Simulation summary

Calculations on WS2 [P6_3/mmc] (biaxial ε∥ = +1.2%, (0001) plane) with PET-MAD-S 1.6+D3(BJ) (machine-learned potential) (remark: without LO-TO splitting) yield a top zone-centre optical mode of 428 cm-1. As measured, WS2 (P63/mmc) has a highest zone-centre phonon of 438 cm⁻¹ (at 300 K, by infrared reflectance, on a pressed pellet).